First-principles data

compound; symmetry; case; theory; remark; result; experiment
NbWB; Cmcm; (100) surface, 9.7 Å film; SevenNet-l3i5 (machine-learned potential); -; E_surf 3.65 J/m^2; -
tetragonal Sr4Ru2CoNiSi4; #121; -; HSE06 hybrid DFT; -; E_form -0.54 eV per atom; -
tetragonal NbPt9Zn2; #123; neutral platinum vacancy defect (VPt) (site 3 of 4), 24-atom cell, from the pure elements; HSE06 hybrid DFT; doubtful: it includes the strain energy of another functional's geometry; formation energy E_f 1.98 eV; -
hexagonal Ca2NCl; #194; neutral antisite chlorine on the nitrogen sublattice (ClN), 32-atom cell, from the pure elements; DFT-LDA; doubtful: it includes the strain energy of another functional's geometry; formation energy E_f 0.99 eV; -
cubic Sc2RhZn(110) surface; #225; 6.9 Å film; HSE06 hybrid DFT; doubtful: it includes the strain energy of another functional's geometry; E_surf 1.40 J/m^2; -
monoclinic Sc2CoSiGe; #12; -; HSE06 hybrid DFT; -; electronic density of states near the Fermi level (within about 0.4 eV) 0.423 states/eV per atom; -
orthorhombic La3Ni; #62; -; r2SCAN meta-GGA; -; "unit cell dimension a 7.073 angstrom; unit-cell edge length b 10.20 angstrom; lattice parameter c 6.712 angstrom; density 6.520 g/cm3; mean nearest-neighbor separation 2.810 angstrom; shortest interatomic distance 2.796 angstrom"; -
MnFe2Rh9; P4/mmm; -; r2SCAN meta-GGA; not the ground state; "electronic density of states near the Fermi level (within about 0.4 eV) 1.111 states/eV per atom; DOS spin polarization near EF 15.36 %; largest local spin magnetic moment μ_spin 3.831 Bohr magnetons"; -
CaNi2Ga2; I4/mmm; neutral Ga vacancy, 25-atom cell; HSE06 hybrid DFT; -; electronic density of states near the Fermi level (within about 0.4 eV) 0.415 states/eV per atom; -
tetragonal Y2Au2Bi(100) surface; #127; 3.9 Å film; rev-vdW-DF2; doubtful: it includes the strain energy of another functional's geometry; E_surf 1.04 J/m^2; -
orthorhombic Ca2YAu3(010) surface; #65; 7.6 Å film; DFT (PBEsol); -; electronic density of states near the Fermi level (within about 0.2 eV) 0.651 states/eV per atom; -
hexagonal Ru4Rh3Ni(11-20) surface; #187; 6.7 Å film; r2SCAN meta-GGA; -; "mean nearest-neighbor separation 2.530 angstrom; film thickness (nucleus to nucleus) 5.214 angstrom; shortest interatomic distance 2.365 angstrom"; -
CoPdSi; P4/nmm; (100) surface, 3.5 Å film; BEEF-vdW; doubtful: it includes the strain energy of another functional's geometry; E_surf 1.94 J/m^2; -
tetragonal ScBi7O4S8; #107; -; rev-vdW-DF2; -; average electron effective mass 0.36 m_e; -
triclinic ScAlTa2O8; #1; -; DFT (PBEsol); doubtful; directionally averaged hole effective mass (harmonic mean) 3.340 m_e; -
tetragonal ordered InP0.8As0.2(100) surface; #82; 4.7 Å film; AM05; -; calculated E_gap 0.00 eV; -
monoclinic GaAlIn3BP6; #8; -; HSE06 hybrid DFT; doubtful: the cell and its end members may not have kept one structure; ΔH_mix relative to GaAl4BP6 (Cm) and GaIn4BP6 (Cm) -16.24 meV per atom; -
orthorhombic Na2PdSe2(100) surface; #36; 3.7 Å film; HISS; -; calculated E_gap 2.33 eV; -
orthorhombic CrNiGe; #63; neutral oxygen in an interstitial position (O_i), 24-atom cell, from the pure elements; HSE06 hybrid DFT; doubtful: it includes the strain energy of another functional's geometry; formation energy E_f 1.17 eV; -
Sr2IrRhO8; C2; -; DFT-LDA; doubtful: it includes the strain energy of another functional's geometry; E_form -1.79 eV per atom; -
Ir3Ge; I4/mcm; neutral Ge vacancy, 32-atom cell; rMS-RPBEl; -; electronic density of states near the Fermi level (within about 0.4 eV) 0.825 states/eV per atom; -
orthorhombic Ti3AlO(110) surface; #63; 11.6 Å film; WC; -; work function 2.94 eV; -
V2MoFe; Pmma; -; r2SCAN meta-GGA; doubtful; E_form -0.08 eV per atom; -
double perovskite Y2CoMnO6(010) surface; -; 5.6 Å film; HSE06 hybrid DFT; -; conduction band minimum below the vacuum level 4.29 eV; -
tetragonal CuZr2Sb3; #115; neutral antimony vacancy defect (VSb) (8-fold site), 24-atom cell; rSCAN; -; electronic density of states near the Fermi level (within about 0.4 eV) 0.568 states/eV per atom; -
cubic Cu7Zn; #225; neutral zinc vacancy defect (VZn), 32-atom cell; optB86b-vdW; -; electronic density of states near the Fermi level (within about 0.4 eV) 0.306 states/eV per atom; -
tetragonal Y5AuCu4; #123; -; HSE06 hybrid DFT; doubtful: it includes the strain energy of another functional's geometry; E_form -0.38 eV per atom; -
tetragonal PdCuZnAl(110) surface; #99; 8.6 Å film; HSE06 hybrid DFT; doubtful: it includes the strain energy of another functional's geometry; E_surf 1.20 J/m^2; -
orthorhombic Ag3PS4; #31; bismuth-on-phosphorus substitution (BiP), 1 in 4; M05; doubtful; calculated widest DOS gap near the Fermi level EF 1.943 eV; undoped Ag3PS4 (Pmn21): band gap 2.43 eV (powder, diffuse reflectance)
cubic FeCoAl2(110) surface; #225; 4.0 Å film; r2SCAN meta-GGA; -; "electronic density of states near the Fermi level (within about 0.2 eV) 0.688 states/eV per atom; DOS spin polarization near EF -52.29 %; largest local spin magnetic moment μ_spin 2.757 Bohr magnetons"; -
tetragonal MgNb2Rh3(110) surface; #123; 8.2 Å film; HSE06 hybrid DFT; -; calculated E_gap 0.00 eV; -
CsAuZnSe2; Cmme; -; r2SCAN meta-GGA; -; "unit cell dimension a 6.335 angstrom; unit-cell edge length b 13.82 angstrom; lattice parameter c 6.690 angstrom"; -